Simulation summary

Compound; Symmetry; Case; Theory; Atomic volume [Å³/atom]; lab value
cubic perovskite CsCdF3; -; uniaxially strained by +2% along [110]; DFT (PBEsol); 18.0; -
HfV2W3; No. 65; -; SevenNet-l3i5 (machine-learned potential); 16.2; -
Ge3Si7; No. 8; biaxial ε∥ = +1%, (100) plane; PET-MAD-S 1.6 (machine-learned potential); 21.2; -
Ba2ZrTiO6; No. 123; uniaxially strained by +2.4% along [100]; DFT (LDA); 13.5; -
Tl3ClBr2; No. 187; -; DFT (PBE); 37.2; -
Hf2Au; No. 139; biaxial ε∥ = +0.75%, (001) plane; DFT (PBE); 20.7; unstrained Hf2Au (I4/mmm): volume 20.19 Å³/atom (diffraction)
Cs2Li3MnO4; No. 72; -; PBE+U; 15.7; -
AgBiO2; No. 194; -; DFT (PBEsol); 18.1; -
MoReSe4; No. 187; -; PBE+D3(BJ); 19.4; -
eta-Cu2In; P63/mmc; at 2.5 GPa; DFT (PBEsol); 14.4; -
Al2Cu; P-3m1; -1% biaxial strain in the (0001) plane; PET-OMat-S (machine-learned potential); 14.5; unstrained Al2Cu (I4/mcm): volume 14.96 Å³/atom (diffraction)
ScAlO3; No. 12; -; PET-OMAD-S (machine-learned potential); 10.3; ScAlO3 (Pnma): volume 9.30 Å³/atom (293 K, diffraction)
Fe2O3; R-3c; +1% uniaxial strain along [1-100]; rigid-ion Morse (force field); 9.5; unstrained Fe2O3 (R-3c): volume 10.04 Å³/atom (diffraction)
BaSrHf2O6; No. 123; uniaxially strained by -1.2% along [110]; PET-OMat-S (machine-learned potential); 14.4; -
CuTaS3; No. 62; biaxial ε∥ = +1%, (001) plane; SevenNet-0 (machine-learned potential); 20.4; unstrained CuTaS3 (Pnma): volume 19.80 Å³/atom (diffraction)
PtTe; No. 166; -; optB88-vdW; 24.4; volume 22.65 Å³/atom (diffraction)